Simulation summary

We ran DFT-PBEsol on Sc3TiN4 (Pm-3m) and found that its formation enthalpy is -2.0 eV/atom.
We ran PET-OMat-S (machine-learned potential) on an ultrathin sheet of ZrTi2SnS8 (P2) (layer number N = 1) (remark: doubtful: it includes the strain energy of another functional's geometry) and found that its formation enthalpy is -1.1 eV/atom.
We ran DFT-PBEsol on Mg2ZrO4 (I-42d) and found that its formation enthalpy is -2.9 eV/atom.
When ordered TlAlPSb0.75As0.25 (P3m1) is calculated with PBEsol+D3(BJ) (remark: doubtful: it includes the strain energy of another functional's geometry), the formation enthalpy is 0.1 eV/atom.
We ran DFT-PBEsol on wurtzite AlN and found that its formation enthalpy is -1.5 eV/atom. Experimentally, it has a formation enthalpy of -318 kJ/mol (298 K, Kubaschewski thermochemical tables).
We ran SevenNet-l3i5 (machine-learned potential) on HfPtGe2 (Pmn21) and found that its formation enthalpy is -0.6 eV/atom.
We ran DFT-PBE on TiW4 (C2/m) (remark: doubtful: it includes the strain energy of another functional's geometry) and found that its formation enthalpy is -0.1 eV/atom.
We ran PBEsol+D3 on BaSrTe4O12 (Amm2) (remark: doubtful: it includes the strain energy of another functional's geometry) and found that its formation enthalpy is -1.7 eV/atom.